Simulation summary

Calculations on Na9 Sn4 in P63/mmc with DFT (r2SCAN) yield an imaginary part of the interband dielectric function at 0.5 eV of 10, an imaginary part of the interband dielectric function at 0.75 eV of 14, an imaginary part of the interband dielectric function at 1 eV of 9.7, an imaginary part of the interband dielectric function at 1.25 eV of 11, an imaginary part of the interband dielectric function at 1.5 eV of 9.9 and an imaginary part of the interband dielectric function at 2 eV of 12.
With DFT (r2SCAN), we obtain for O3 Pt1 Zn1 in R-3 an elastic tensor component C15 of -28.6 GPa.
With DFT (r2SCAN), we obtain for Co1 Fe1 La2 Si2 in P-4m2 a position of the reflectivity dip of 540 nm and a reflectance at the dip of 38 %.
Calculations on Cu1 Ga2 La1 Pt4 in R-3m with DFT (r2SCAN) yield a CIELAB lightness of 81, a CIE 1976 a* coordinate of 2, a CIE 1976 b* coordinate of 7 and a CIE 1976 a,b chroma of 8.
Calculations on Ca1 La1 N2 Rh2 in P-4m2 with DFT (r2SCAN) yield an imaginary part of the interband dielectric function at 0.5 eV of 43, an imaginary part of the interband dielectric function at 0.75 eV of 24, an imaginary part of the interband dielectric function at 1 eV of 15, an imaginary part of the interband dielectric function at 1.25 eV of 10, an imaginary part of the interband dielectric function at 1.5 eV of 9.0 and an imaginary part of the interband dielectric function at 2 eV of 12.
With DFT (r2SCAN), we obtain for Ga8 Ir1 Y2 in P4/mmm an elastic tensor component C11 of 168 GPa, an elastic tensor component C12 of 38.5 GPa, an elastic tensor component C13 of 54.9 GPa, an elastic tensor component C33 of 160 GPa, an elastic tensor component C44 of 47.7 GPa and an elastic tensor component C66 of 33.6 GPa.
With DFT (r2SCAN), we obtain for CaCu5-type lanthanum pentanickel a mean atomic volume of 14.0 Å3/atom. When it is measured, the volume is 14.42 Å³/atom (diffraction).
With r2SCAN+U, we obtain for Mg1 Ni1 O7 P2 in C2 a shear modulus of 68.2 GPa, a Young modulus of 176 GPa, a transverse contraction ratio of 0.29, a volumetric mass density of 3.66 g/cm3, an incompressibility K of 138 GPa and a universal anisotropy index A^U of 0.83.